Calculated properties

Formula  Space group  Case  Theory  Remark  Total magnetic moment per atom [μ_B/atom]  experiment
Ti2AgCu3Al2  Pm  biaxially strained by -4.5% in the (010) plane  LDA  -  0.00  -
MgNi2O3  P-3m1  biaxially strained by -2% in the (0001) plane  PBEsol  -  0.67  -
SrLa3Ni2O8  Amm2  -  PBE+U  -  0.21  -
CrNiF4  Cmmm  -  PBE  not the ground state  0.85  -
Mn6AuGaC2  P4/mmm  biaxially strained by -0.5% in the (100) plane  PBE  -  1.43  -
HfMoTi2O8  P422  -  HSE06  -  0.17  -
NaLiNi2O4  Imma  -  r²SCAN  -  0.25  -
Li2CdMnF7  Imma  -  PBE+U  -  0.36  -
HfVO4  I-4m2  starting from the I-4m2 structure  PBEsol  -  0.16  -
Mn3SnC  Pm-3m  -  RPBE  -  0.60  saturation moment per atom = 0.234 μB (cubic antiperovskite, powder, 5 K, SQUID magnetization)
NiFe  Fmmm  -  LAK  -  1.77  Fe0.5Ni0.5 (alloy, Fm-3m): saturation moment per atom = 1.69 μB (experimental value quoted from Swartzendruber et al.)
WVO4  Pmma  -0.5% uniaxial strain along [100]  PBE  -  0.22  -